{"compound": "NiPt2Au9", "space_group": "C2/m", "method": "DFT-PBEsol", "enthalpy of formation [eV atom⁻¹]": 0.04}
{"compound": "ZrSnCl₆", "space_group": "R3̄", "system": "+1.6% uniaxial strain along [0001], other dimensions held", "method": "SOGGA", "remark": "without LO-TO splitting", "highest-frequency Γ mode without LO–TO splitting [cm^-1]": 321}
{"compound": "AgCsSeF₆", "space_group": "P312", "method": "r2SCAN0", "computed smallest valence-to-conduction band gap at the same k-point [eV]": 6.580}
{"compound": "SiGe", "space_group": "P3m1", "system": "+4.5% biaxial strain in the (0001) plane", "method": "DFT-r2SCAN", "out-of-plane strain normal to (0001) [%]": -1.217}
{"compound": "CsZnInF6", "space_group": "P312", "method": "r2SCAN+SOC", "computed smallest valence-to-conduction band gap at the same k-point [eV]": 5.138}
{"compound": "HfSc₂CaO₆", "space_group": "R3̄", "method": "DFT-r2SCAN", "me* [m_e]": 1.54}
{"compound": "RbKS5", "space_group": "Cm", "system": "at 3 GPa", "method": "DFT (LDA)", "computed smallest valence-to-conduction band gap at the same k-point [eV]": 1.011}
{"compound": "monoclinic KO3Cl", "space_group": "P21/m", "method": "DFT-PBEsol", "computed smallest valence-to-conduction band gap at the same k-point [eV]": 5.436, "measured": "band gap 8.0 eV (reflection and photoemission yield spectra)"}
{"compound": "MnSiO₃", "space_group": "R3̄", "method": "HISS", "computed Eg [eV]": 6.59}
{"compound": "AlGaInSb₃", "space_group": "Cm", "method": "DFT-r2SCAN", "me* [m_e]": 0.04}
{"compound": "Al₂Cs₂As₂S", "space_group": "C2/m", "system": "at 8 GPa", "method": "DFT-PBEsol", "lowest zone-center optical phonon frequency (negative if imaginary) [cm^-1]": 60.07}
{"compound": "NiNbHfSi₃", "space_group": "Amm2", "method": "DFT-HSE06", "computed Eg [eV]": 0.00}